Pt2TaS6 (space group C2/m, No. 12) by rVV10 -> density of electronic states g(E) within roughly 0.2 eV on either side of the Fermi level 0.589 states/eV per atom
C3H4I2O2 (space group P2_1/c, No. 14) by rVV10 -> harmonic mean of the directional hole effective masses 1.946 m_e
Mo3Ni2AgAl15 (space group Cm, No. 8) by SevenNet-0 (machine-learned potential) -> G_Hill 18.04 GPa, Hill-averaged Young's modulus 51.34 GPa, Poisson's ratio (Voigt–Reuss–Hill average) 0.423, aggregate compressional wave velocity VP 5.350 km/s, transverse elastic wave velocity in the polycrystal 1.957 km/s, elastic Debye temperature θD 265.9 K
RhC4N2H4Br2 (space group Cmmm, No. 65) by HSE06 hybrid DFT -> total magnetic moment per atom 0.1 μ_B/atom
BaSr3Zr4O12 (space group P-42m, No. 111), +1% equibiaxial strain in (001) by rigid-ion Morse (force field) -> mean atomic volume 15 A^3/atom
LaNiO6Br (space group P312, No. 149), in the unit cell of LaNiO6I by PBEsol+SOC -> total magnetic moment per atom 0.2 μ_B/atom
Mn (space group Im-3m, No. 229), at 10 GPa by DFT (PBEsol) -> theoretical band gap 0.0 eV; vs experiment: Mn (phase not stated) at ambient pressure: band gap = 0 eV (a metal, no gap)
Lu2SnO (space group P4/nmm, No. 129), +1.5% [110] uniaxial strain by r2SCAN meta-GGA -> mean atomic volume 21 A^3/atom
Zn2LaAuTe4 (space group P2/m, No. 10) by PET-OMat-S (machine-learned potential) (remark: without LO-TO splitting) -> top zone-centre optical mode 208 cm-1
CoPd2NiSi4 (space group Pm, No. 6), -1% equibiaxial strain in (001) by DFT (PBEsol) -> mean atomic volume 13 A^3/atom
WIr7 (space group Fm-3m, No. 225) by DFT (PBEsol) -> mean atomic volume 14 A^3/atom
Lu2ScAlO6 (space group C2/m, No. 12), -1.5% [010] uniaxial strain by DFT (PBEsol) -> theoretical band gap 3.8 eV
YB2C (space group Pmma, No. 51) by r2SCAN meta-GGA -> density of electronic states g(E) within roughly 0.2 eV on either side of the Fermi level 0.241 states/eV per atom
Ru4Ni5 (space group I4/mmm, No. 139), in the unit cell of Ru4Ir5 by r2SCAN meta-GGA -> incompressibility 84 GPa
Ta3FeCo7Sn (space group R3m) by DFT (PBEsol) -> mean atomic volume 12 A^3/atom
CdY2Cu2 (space group P4/mbm, No. 127) by PET-OMat-S (machine-learned potential) -> formation enthalpy -0.3 eV/atom
TlIn4I5 (space group R-3m, No. 166) by HSE06 hybrid DFT -> theoretical band gap 2.0 eV
Ge2H12Ga2N2 (space group P2_1/c, No. 14) by HISS -> effective mass of electrons 1.05 m_e
RhCo7 (space group P-6m2, No. 187), -2.4% equibiaxial strain in (11-20) by DFT (PBEsol) -> total magnetic moment per atom 1.5 μ_B/atom
Mg2SnBeSe4 (space group C2/m, No. 12) by TPSS -> theoretical band gap 0.4 eV
Mg2Mn2S3Se (space group R3m, No. 160), in the unit cell of Mg2Cd2S3Se by rSCAN -> largest on-site spin moment 4.472 Bohr magnetons
InGa3Al4N8 (space group R3m, No. 160) by DFT (PBEsol) -> mean atomic volume 11 A^3/atom
Mo2VSe2Te4 (space group P3m1), +1% biaxial strain in the (0001) plane by r2SCAN+rVV10 -> cell parameter a 3.517 Å, lattice parameter c 21.13 Å, D_calc 6.686 g/cm³, avg. NN distance rNN 2.662 Å, smallest first-neighbour distance of molybdenum 2.718 Å, longest Mo–neighbour distance in the first coordination sphere 2.720 Å
BiS2 (space group C2/m, No. 12) by M08-HX -> theoretical band gap 3.9 eV; vs experiment: BiS2 (monoclinic high-pressure phase, C2/m): band gap = 1.1 eV (powder, UV-Vis-NIR spectroscopy)